Benchmark for C30H15IN9 (P1)

Volume
- calculated, rVV10: 11.84 Å³/atom
- calculated, r²SCAN+D3(BJ): 11.92 Å³/atom
- calculated, HSE06+D3(BJ): 12.04 Å³/atom
- calculated, vdW-DF2: 12.5 Å³/atom
- expt.: 12.48 Å³/atom (293 K, diffraction)
- expt.: 12.37 Å³/atom (298 K, diffraction)